Calculated properties

Ba2YTaO6 (Fm-3m) / PBEsol / formation energy: -3.30 eV per atom
Al4PAs3 (Pm) / HSE06@PBE / calculated band gap: 2.32 eV
AlB₅N₃P₃ (Amm2, #38) / PBEsol+D3 / hole mass (harmonic mean over directions): 0.180 m_e
LiCu₇O₄ (P2/m, #10) / r2SCAN (remark: doubtful: it includes the strain energy of another functional's geometry) / formation energy: -0.68 eV per atom
β-Si3N4 (P63/m), -2.4% biaxial strain in the (10-10) plane / r2SCAN / mean electronic relative permittivity: 3.995; vs experimental value: unstrained Si3N4 (P63/m): electronic permittivity 4
NaAgNb₂O₆ (R3, #146) / SevenNet-0 (machine-learned potential) (remark: without LO-TO splitting) / highest zone-center phonon: 858 cm⁻¹
ordered Ga₀.₃₇₅Al₀.₆₂₅As (P3m1, #156), ε_biax = -1.2% in the (112̄0) plane / PBE / hole mass (harmonic mean over directions): 0.193 m_e / energy relative to the unstrained cell: 3.043 meV/atom / mean in-plane stress, positive in tension: -1.693 GPa
ZnMnTe₂ (Cm, #8) / PBEsol / mean distance from the Zn site to its 4 nearest neighbours: 2.635 Å
LiCuIn₂Se₄ (I4̄, #82) / PET-OMAD-S (machine-learned potential) / formation energy: -0.62 eV per atom
ordered In₁.₅Ga₀.₅S₃ (R3, #146), ε_biax = +3% in the (0001) plane / r2SCAN / strain normal to the (0001) plane: -2.431 %
Mg₂Pb₃Se₅ (I4/mmm, #139), under uniaxial strain of +0.8% in the [100] direction / PBE / lattice constant c: 29.40 Å / density: 6.551 g/cm³ / mean distance to the nearest neighbour: 2.796 Å / shortest distance from Mg to its first shell of neighbours: 2.635 Å / longest distance from Mg to its first shell of neighbours: 3.032 Å / mean transverse strain: -0.226 %
HfMoN2 (Pnnm), +0.5% uniaxial strain along [010] / PBEsol / volume: 10.7 Å³ per atom